HgCl (I4/mmm): calculated and measured properties

C11. Calculations give 24.1 GPa with r2SCAN+rVV10, 30.87 GPa with DFT (LDA) and 19.82 GPa with rev-vdW-DF2. Experiment gives 18.9 GPa (calomel, single crystal, 293 K).

Lattice constant a. Calculations give 4.472 Å with optB86b-vdW, 4.772 Å with DFT-PBE, 4.439 Å with vdW-DF-cx, 4.701 Å with PBE0, 4.526 Å with DFT-r2SCAN, 4.462 Å with rVV10, 4.566 Å with revTPSS, 4.486 Å with rev-vdW-DF2, 4.447 Å with DFT-PBEsol, 4.287 Å with DFT (LDA), 4.474 Å with revPBE+D3, 4.591 Å with LAK, 4.477 Å with HSEsol and 4.724 Å with DFT-HSE06. Experiment gives 4.478 Å (calomel, 299 K, X-ray diffraction).

Poisson's ratio. Calculations give 0.373 with DFT (LDA) and 0.343 with rev-vdW-DF2. In the lab it is 0.351 (tetragonal, single crystal, 298 K, isotropic Hill average from single-crystal elastic constants, Brillouin scattering).

Band gap. Calculations give 3.75 eV with GW (G0W0@PBE), 3.32 eV with HSE06 with spin-orbit coupling, on the r2SCAN+rVV10 structure, 4.01 eV with DD-RSH-CAM with spin-orbit coupling, on the r2SCAN+rVV10 structure, 2.87 eV with DFT-PBE, 3.32 eV with DFT-HSE06, 3.07 eV with SCAN, 2.45 eV with DFT-PBEsol, 4.01 eV with DD-RSH-CAM with spin-orbit coupling, 3.96 eV with PBE0@PBE, 2.67 eV with r2SCAN+D3(BJ), 2.11 eV with DFT (LDA), 4.75 eV with GW (G0W0@HSE06), 3.48 eV with HSE06+D3 and 4.70 eV with PBE0. Measurements give 3.5 eV.

Shear modulus. Calculations give 8.91 GPa with DFT (LDA), 6.9 GPa with DFT-r2SCAN and 7.47 GPa with rev-vdW-DF2. Experiment gives 6.87 GPa (tetragonal, single crystal, 298 K, isotropic Hill average from single-crystal elastic constants, ultrasonic pulse).

C13. Calculations give 16.26 GPa with rev-vdW-DF2, 27.33 GPa with DFT (LDA) and 21.32 GPa with r2SCAN+rVV10. In the lab it is 15.6 GPa and 15.64 GPa (Brillouin scattering).